Task: estimate the MS2 result for rhombohedral GeTi₂SnO₈ [R3m].
Answer: calculated energy band gap 4.07 eV

Q: What does HSE06@PBE give for the trigonal Zn₂SeTe (112̄0) surface [P3m1] (4.1 Å thick layer)?
A: The calculated energy band gap is 3.61 eV.
Experiment gives bulk ZnSe0.5Te0.5 (alloy, F-43m) a band gap of 2.12 eV.

Q: What does HSE06@PBE give for vacancy-ordered double perovskite Cs₂TeBr₆ [Fm3̄m]?
A: The calculated energy band gap is 2.81 eV.
When it is measured, the optical gap is 2.2 eV (optical).

Task: estimate the revPBE result for a two-dimensional crystal of hexagonal BN [P6̄m2] (layer count 5).
Answer: calculated energy band gap 4.43 eV
When BN (P-6m2) is measured, the optical gap is 5.83 eV (film, 1 layer, UV-vis absorption).

Task: estimate the rSCAN result for orthorhombic Pd₂GeSi [Pmn2₁].
Answer: calculated energy band gap 0.00 eV

Task: estimate the DFT-HSE06 result for monoclinic Ag₂AlGaSe₂Te₂ [C2].
Answer: calculated energy band gap 1.62 eV

Q: What does PW91 give for the (100) surface of HfNi2Si2 [I4/mmm] (5.6 Å film)?
A: The calculated energy band gap is 0.00 eV.

Task: estimate the DFT-PBEsol result for the trigonal TiNbN₂ (112̄0) surface [P3m1] (4.8 Å thick layer).
Answer: calculated energy band gap 0.00 eV

Task: estimate the DFT-PBE result for cubic YAu₄In [F4̄3m].
Answer: calculated energy band gap 0.00 eV

Task: estimate the PBE+D4 result for the trigonal CdZnTe₂ (112̄0) surface [P3m1] (4.5 Å thick layer).
Answer: calculated energy band gap 2.63 eV

Q: What does PBEsol+D3(BJ) give for orthorhombic InAl₂Sb₃ [Imm2]?
A: The calculated energy band gap is 0.82 eV.

Task: estimate the r2SCAN+rVV10 result for a two-dimensional crystal of orthorhombic GeS (1L).
Answer: calculated energy band gap 1.99 eV
In experiments on GeS (Pnma), the band gap is 1.6 eV (nanostructure, 60 layers, absorption edge).

Task: estimate the DFT (LDA) result for monoclinic InGaAl₂O₆ [Cm].
Answer: calculated energy band gap 2.66 eV

Task: estimate the DFT-PBEsol result for hexagonal HgCdS₂ [P6₃mc] (remark: doubtful: the gap is so narrow that the bands may be crossed or inverted).
Answer: calculated energy band gap 0.13 eV

Task: estimate the DFT-PBE result for hexagonal CdS [P6₃/mmc].
Answer: calculated energy band gap 0.49 eV
Measurements on CdS (P63mc) find a band gap of 2.4 eV (295 K).

Task: estimate the DFT (LDA) result for the trigonal BaTlSiH (112̄0) surface [P3m1] (6.8 Å thick layer) (remark: doubtful: the gap is so narrow that the bands may be crossed or inverted).
Answer: calculated energy band gap 0.09 eV